Computed values

Crystal, Symmetry, Case, Theory, Remark, Result, experiment
Ba2Nb5O9, P4/mmm, "(100) biaxial strain, ε = +2.25%", v2-sregTM, -, density of states within about 0.4 eV of the Fermi level 0.205 states/eV per atom, -
Ti2TaMoC3, P-1, +0.5% biaxial strain in the (010) plane, HSE06, -, "density of states within about 0.4 eV of the Fermi level 0.326 states/eV per atom; energy relative to the unstrained cell 0.800 meV/atom; mean in-plane stress, positive in tension 2.285 GPa", -
Al10NbNi2TaTi2, I4/mmm, -, PBEsol, -, density of states within about 0.4 eV of the Fermi level 0.776 states/eV per atom; spin polarisation near the Fermi level 2.26 %; shear modulus (Hill average) 75.39 GPa; Young's modulus (Hill average) 189.8 GPa; elastic constant C11 291.8 GPa; elastic constant C12 38.59 GPa, -
CoMo4NiRu6, Cm, under uniaxial strain of +1.5% in the [001] direction, r2SCAN+rVV10, -, density of states within about 0.4 eV of the Fermi level 0.997 states/eV per atom, -
Hf2In4O12W, P1, -, r²SCAN, -, density of states within about 0.4 eV of the Fermi level 0.254 states/eV per atom, -
Co, Fm-3m, up-up-down-down magnetic structure, TM, -, density of states within about 0.4 eV of the Fermi level 2.324 states/eV per atom; largest spin moment on one atom 0.000 μB; energy relative to the parallel start 252.5 meV per Co atom, "Co (cubic close-packed (fcc), nanocrystalline, Fm-3m): ordered moment 1.8 μB (film, 21.6 nm, for Co, 300 K, SQUID magnetometry)"
Au4Cr, C2/m, -, WC, -, density of states within about 0.4 eV of the Fermi level 0.419 states/eV per atom; largest spin moment on one atom 3.594 μB, "Au4Cr (Au4X structure, I4/m): ordered moment 3.2 μB (for Cr, literature magnetic measurement)"
AgAs3C4, Ima2, -, PBEsol+D3(BJ), -, density of states within about 0.4 eV of the Fermi level 0.260 states/eV per atom, -
La3Ni2O6, I4/mmm, -, vdW-DF3-opt2, -, density of states within about 0.4 eV of the Fermi level 0.422 states/eV per atom, -
VNiAs, Pnma, "+3% uniaxial strain along [100], other dimensions held", PBEsol, -, "density of states within about 0.4 eV of the Fermi level 0.864 states/eV per atom; energy relative to the unstrained cell 8.431 meV/atom; uniaxial stress, positive in tension 7.117 GPa", -
NbS5Te3W3, P3m1, "(0001) biaxial strain, ε = -1.5%", HSE06+D3(BJ), -, density of states within about 0.4 eV of the Fermi level 0.242 states/eV per atom, -
Magnéli phase O17Ti9, -, -, r2SCAN+D3(BJ)-ATM, -, density of states within about 0.4 eV of the Fermi level 0.506 states/eV per atom, -
Hf5N8Sc2Zr, I4/mmm, "(110) biaxial strain, ε = -2%", PBEsol, -, "density of states within about 0.4 eV of the Fermi level 0.273 states/eV per atom; energy relative to the unstrained cell 20.48 meV/atom; mean in-plane stress, positive in tension -15.07 GPa", -
AgAuIn2Te8, P-1, -, LDA, -, density of states within about 0.4 eV of the Fermi level 0.512 states/eV per atom, -
Ba3CaO9Sn2, P-3m1, -, r²SCAN, -, density of states within about 0.4 eV of the Fermi level 0.817 states/eV per atom, -
Ag4AlGaY6, C2/m, "(010) biaxial strain, ε = +0.8%", HSE06, -, "density of states within about 0.4 eV of the Fermi level 0.598 states/eV per atom; energy relative to the unstrained cell 1.167 meV/atom; mean in-plane stress, positive in tension 0.889 GPa", -
GdSn3, P4/mmm, -1.5% axial strain along [110] at fixed cross-section, PBEsol, -, "density of states within about 0.4 eV of the Fermi level 0.830 states/eV per atom; largest spin moment on one atom 6.950 μB; energy relative to the unstrained cell 1.930 meV/atom; uniaxial stress, positive in tension -1.671 GPa", -
Pd3Te8, R-3, at p = 8 GPa, HSE06, -, density of states within about 0.4 eV of the Fermi level 0.385 states/eV per atom, -
AlCo4GaTi2, P4/mmm, "ordering with P4/mmm symmetry, 33% of pairs unlike", r²SCAN, -, density of states within about 0.4 eV of the Fermi level 0.721 states/eV per atom; energy relative to the P4/mmm order with 100% unlike pairs 173.5 meV/atom, -
AlLaMgY, F-43m, -, vdW-DF2, -, density of states within about 0.4 eV of the Fermi level 0.790 states/eV per atom, -
In6P3NSb2, P3m1, -, TASK, -, density of states within about 0.4 eV of the Fermi level 0.077 states/eV per atom, -
Co6Ta7, R-3m, at p = 6 GPa, TM, -, density of states within about 0.4 eV of the Fermi level 0.991 states/eV per atom, -
CdCo2La2Zn, P-3m1, -, HSE06, "doubtful: a missing or small moment may come from starting with too little spin, or none", density of states within about 0.4 eV of the Fermi level 0.622 states/eV per atom, -
PbSe8Zr5, C2/m, -, r2SCAN+rVV10, -, density of states within about 0.4 eV of the Fermi level 0.501 states/eV per atom, -
Al5Co6Si, Cmmm, -, HSE06, -, density of states within about 0.4 eV of the Fermi level 0.287 states/eV per atom; spin polarisation near the Fermi level 13.23 %; largest spin moment on one atom 0.822 μB, -
AgCuIn6Ni4, P2/m, under uniaxial strain of +2.4% in the [100] direction, r²SCAN, -, "density of states within about 0.4 eV of the Fermi level 0.433 states/eV per atom; energy relative to the unstrained cell 4.030 meV/atom; uniaxial stress, positive in tension 2.689 GPa", -
C8H4As2, P21/c, at 4.5 GPa, LDA, doubtful, density of states within about 0.4 eV of the Fermi level 0.053 states/eV per atom, -
Fe6C3N2, R-3m, -, MGGAC, -, density of states within about 0.4 eV of the Fermi level 0.816 states/eV per atom, -
BC2Ca3Ge3La6, C2/m, -, optB88-vdW, -, density of states within about 0.4 eV of the Fermi level 0.477 states/eV per atom, -
Al8AsN2P4Sb, Amm2, under uniaxial strain of -1.5% in the [001] direction, HSE06, -, density of states within about 0.4 eV of the Fermi level 0.026 states/eV per atom, -
CuSe4W, P2/c, -, PBEsol+SOC, -, density of states within about 0.4 eV of the Fermi level 0.538 states/eV per atom, -
Pt3Se4Te4V, P3m1, "spin-polarized, FM", LDA, -, density of states within about 0.4 eV of the Fermi level 0.484 states/eV per atom; spin polarisation near the Fermi level 31.66 %; largest spin moment on one atom 1.316 μB, -